Calculated properties

Task: estimate the r2SCAN+rVV10 result for ScTe (P6_3/mmc).
Answer: V/N 25.1 Å^3/atom
Measurements on it find a volume of 24.71 Å³/atom (293 K, diffraction).

Q: What does r2SCAN+rVV10 give for Zn2VO4 (P4_122) (remark: the magnetic order is undecided)?
A: The magnetic moment per atom is 0.14 μ_B/atom.

Q: What does r2SCAN+rVV10 give for a (110) slab of Cu8Si (I4/mmm)?
A: The surface energy γ is 1.95 J/m2.

Q: What does HSE06 give for Ba2Cu2ThS5 (C2/m)?
A: The calculated Eg^dir is 1.76 eV.

Task: estimate the r2SCAN+rVV10 result for Ni7InAs2 (I4/mmm).
Answer: mass density 8.76 g/cm³, ΔE vs. competing phases 29 meV atom⁻¹, cohesive energy (E_coh) 4.49 eV atom⁻¹ and Fermi-level density of states 0.52 per eV per atom

Task: estimate the r2SCAN+rVV10 result for BaHgSn2 (Cmcm).
Answer: V/N 31.2 Å^3/atom

Task: estimate the r²SCAN result for AcVO3 (Pm-3m).
Answer: mass density 8.71 g/cm³, ΔE vs. competing phases 7 meV atom⁻¹, cohesive energy (E_coh) 6.63 eV atom⁻¹ and Fermi-level density of states 0.21 per eV per atom

Q: What does Boltzmann equation in r2SCAN give for LaBiO3 (R3c)?
A: The coherence fraction κC/(κP + κC) at 300 K from r2SCAN BTE calculations is 14.65 %, the lattice thermal conductivity anisotropy ratio κ_max/κ_min at 300 K (BTE, r2SCAN) is 1.15, the lattice thermal conductivity along the least conductive direction at 300 K (BTE, r2SCAN) is 2.36 W/m-K, the r2SCAN Boltzmann-equation mean phonon linewidth relative to frequency at 300 K is 4.28 % and the lattice thermal conductivity (κxx + κyy + κzz)/3 at 300 K in r2SCAN is 2.59 W/m-K.

Q: What does ensemble Monte Carlo (on r2SCAN's valleys corrected by HSE06) give for CdIn2SiAs4 (I-42m)?
A: The relative decrease in electron velocity between the peak-velocity field and twice that field is 27 %, the peak electron drift velocity is 2.26 10⁷ cm/s, the field E at which electron vd reaches 90% of v_max is 3.4 kV/cm, the electron drift mobility in the field direction from Monte Carlo simulation is 7700 cm²/(V s), the electric field at peak electron drift velocity is 4.8 kV/cm and the mean electron energy ⟨E⟩ (F = 100 kV/cm) is 1.079 eV.

Task: estimate the r²SCAN result for a (310) slab of Sc4Ni4Ge7 (I4/mmm) (non-spin-polarized).
Answer: work function φ 3.73 eV

Q: What does r²SCAN give for a (10-1) slab of BaGaAlO4 (C2)?
A: The surface energy γ is 1.32 J/m2.

Q: What does G0W0@r2SCAN (with r2SCAN's spin-orbit coupling added) give for ZnWN2 (P63/mmc)?
A: The calculated minimum direct band gap (G0W0+SOC) is 2.22 eV and the calculated direct QP gap minus fundamental QP gap (G_0W_0, SOC included) is 1.40 eV.

Task: estimate the r²SCAN result for Sc4GaS3 (I4/mmm).
Answer: lowest principal value of ρe-ph at 300 K from r2SCAN with any correction for spin-orbit interaction 23.12 uOhm cm

Task: estimate the Boltzmann equation in PET-MAD, on a structure that the potential relaxed and DFT didn't result for ZnTe (F-43m) (temperature: 300).
Answer: average phonon thermal conductivity at 300 K from Boltzmann transport with an ML potential 28.28 W/m-K, phonon thermal conductivity in the direction of highest conductivity at 300 K from Boltzmann transport calculations with an ML potential 28.28 W/m-K, smallest principal value of the MLIP-based BTE lattice thermal conductivity tensor at 300 K 28.28 W/m-K, κL,max/κL,min at 300 K (MLIP, BTE) 1.00, average lattice thermal conductivity without isotope scattering at 300 K from the Boltzmann transport equation with a machine-learned interatomic potential 29.64 W/m-K and avg. phonon linewidth/frequency (300 K, BTE, ML potential) 0.95 %
Measurements on it find a thermal conductivity of 18 W/(m K) (300 K).

Q: What does r²SCAN give for LaCoNiAs2 (I-4m2) (non-spin-polarized)?
A: The enthalpy of formation is -0.76 eV atom⁻¹.

Task: estimate the DD-r2SCANH with spin-orbit coupling result for Tl2Hg3Te4 (C2/c).
Answer: DD-r²SCANH Eg(min. direct) − Eg(fundamental) 0.00 eV

Task: estimate the r2SCAN+rVV10 result for GeP2S6 (R3).
Answer: mass density 2.84 g/cm³, ΔE vs. competing phases 14 meV atom⁻¹ and cohesive energy (E_coh) 3.55 eV atom⁻¹

Q: What does r2SCAN+rVV10 give for HfGe (Pnma)?
A: The magnetic moment per atom is 0.00 μ_B/atom.

Task: estimate the strained cells' levels (r2SCAN, without spin-orbit coupling) result for chalcopyrite CuAlSe2 (temperature: 600, bands: hse06, carriers: holes, doping: 19).
Answer: deformation potential E_def of the valence band 0.7 eV

Task: estimate the r²SCAN result for Si3As4 (P-43m).
Answer: mass density 4.20 g/cm³, ΔE vs. competing phases 68 meV atom⁻¹ and cohesive energy (E_coh) 3.68 eV atom⁻¹

Q: What does HSE06 give for Li2HgGeO4 (I-42m)?
A: The enthalpy of formation is -1.58 eV atom⁻¹.

Task: estimate the r²SCAN result for La4Rh3Si (Pmm2).
Answer: enthalpy of formation -0.78 eV atom⁻¹

Q: What does r²SCAN give for Gd2MgNi2 (P4/mbm)?
A: The enthalpy of formation is -0.28 eV atom⁻¹.

Task: estimate the linear response in PBEsol result for ScZr2N3 (Immm).
Answer: dimensionless e-ph coupling constant 0.47

Task: estimate the r2SCAN, at 300 K with vibrations result for G-phase Mg6Ni16Ge7.
Answer: vibrationally corrected r²SCAN volume at 300 K 13.06 Å^3/atom

Q: What does PBEsol give for CaMg4Ir (Pmma)?
A: The V/N is 22.7 Å^3/atom.

Task: estimate the HSE06 result for In2Se2S (P6_1).
Answer: calculated Eg^dir 2.14 eV, calculated fundamental gap including spin–orbit effects 2.05 eV, mass density 4.84 g/cm³ and ΔE vs. competing phases 2 meV atom⁻¹

Q: What does r2SCAN+rVV10 give for a (0001) slab of InSbTe2 (R-3m)?
A: The surface energy γ is 0.38 J/m2.

Task: estimate the r²SCAN result for NbWNi6 (Pmm2).
Answer: V/N 11.8 Å^3/atom

Task: estimate the HSE06 result for pyrochlore Nd2Pt2O7 (remark: 4f levels left out).
Answer: calculated Eg^dir 3.16 eV

Task: estimate the r²SCAN result for TmAgW2O8 (C2/m) (remark: 4f moments left out).
Answer: magnetic moment per atom 0.00 μ_B/atom

Q: What does r²SCAN give for a (011) slab of Ni7PdSi8 (P-1) (non-spin-polarized)?
A: The surface energy γ is 1.78 J/m2.